[GGA-PBEsol] W3TiC4 [#38]: formation energy per atom = -0.21 eV per atom
[GGA-PBEsol] cubic InN, under biaxial strain of +1.6% in the (001) plane, other dimensions fixed: calculated E_gap = 0.00 eV [measured: unstrained InN (zincblende, F-43m): band gap = 0.61 eV (direct)]
[r²SCAN+rVV10] CoSiSO2 [#26], at p = 4 GPa: softest optical mode frequency at q = 0 (negative if unstable) = 129.9 cm⁻¹
[SOGGA] Au2Cu3In [#187]: calculated E_gap = 0.00 eV
[HSE] CaIr2BP [I4mm]: softest optical mode frequency at q = 0 (negative if unstable) = 110.0 cm⁻¹
[MACE-MPA-0 (machine-learned potential)] SrPd2In [#166]: c44 = 16.18 GPa, isotropic Poisson ratio (VRH) = 0.280, polycrystalline P-wave velocity = 3.301 km/s, isotropic aggregate VS = 1.825 km/s, Debye temperature from elastic constants = 208.3 K
[GGA-PBEsol] LaZn2Al2 [#139]: density of electronic states g(E) within roughly 0.2 eV on either side of the Fermi level = 0.301 states/eV per atom
[GGA-PBEsol] Sc4SiSe3 [#139], +1% uniaxial strain parallel to [100]: density of electronic states g(E) within roughly 0.2 eV on either side of the Fermi level = 0.411 states/eV per atom, strain energy Es = 1.268 meV atom⁻¹, axial stress under uniaxial loading (tensile positive) = 1.972 GPa
[PET-OMat-S (machine-learned potential)] BaPtSn2Si [#107]: softest optical mode frequency at q = 0 (negative if unstable) = 80.07 cm⁻¹
[GGA-PBEsol] HfSe2 [Pbca] (remark: without LO-TO splitting): highest-frequency Γ mode without LO–TO splitting = 240 cm⁻¹
[r²SCAN] NiMgGe [#129]: volume per atom = 15.6 A^3/atom [measured: NiMgGe (Pnma): volume = 15.25 Å³/atom (293 K, diffraction)]
[GGA-PBEsol] L12 TiPt3 [#221]: volume per atom = 14.8 A^3/atom [measured: volume = 14.80 Å³/atom (diffraction)]
[rVV10] ZrW2S5Se [Cm], at 6 GPa: softest optical mode frequency at q = 0 (negative if unstable) = 46.43 cm⁻¹
[GGA-PBEsol] Ca4La4IrRu [#139], (001) plane strained biaxially by +0.5%: volume per atom = 35.1 A^3/atom
[WC] SrSbH [#160]: formation energy per atom = -0.57 eV per atom
[r²SCAN] Hf2Zr2Co4ZnCd [#5]: volume per atom = 16.0 A^3/atom
[GGA-PBEsol] BaMgTe2 [#166]: softest optical mode frequency at q = 0 (negative if unstable) = 82.57 cm⁻¹, relative permittivity εr (electronic contribution, averaged over directions) = 7.860, long-wavelength refractive index n∞ averaged over polarisation directions = 2.804
[GFN1-xTB (tight binding)] Ti3N [P6322]: polycrystalline shear modulus in the Voigt-Reuss-Hill approximation = 67.38 GPa, Hill-averaged Young's modulus = 180.1 GPa, c11 = 268.5 GPa, c12 = 143.1 GPa, c13 = 135.7 GPa, c33 = 284.3 GPa
[r²SCAN] Ca2NI [P63/mmc], at 1 GPa: softest optical mode frequency at q = 0 (negative if unstable) = 54.50 cm⁻¹, relative permittivity εr (electronic contribution, averaged over directions) = 5.199, long-wavelength refractive index n∞ averaged over polarisation directions = 2.280, optical birefringence (extraordinary minus ordinary) = 0.012
[r²SCAN] Y3Ir2Au [P4/mmm]: ρ(300 K) = 13.1 micro-ohm cm
[HISS] Cu2MnI4 [#121], keeping the Cu2CoI4 lattice: net spin moment = 0.00 μ_B/atom
[PBEsol+SOC] VAlO3 [#148]: net spin moment = 0.40 μ_B/atom
[EV93] rock-salt BaO: calculated minimum direct band gap = 2.483 eV [measured: smallest direct gap = 3.98 eV (NaCl type, single crystal, 2 K, direct gap at X point)]
[HSE] AlBP2 [P-4m2], -1.5% uniaxial strain along [110]: calculated minimum direct band gap = 1.505 eV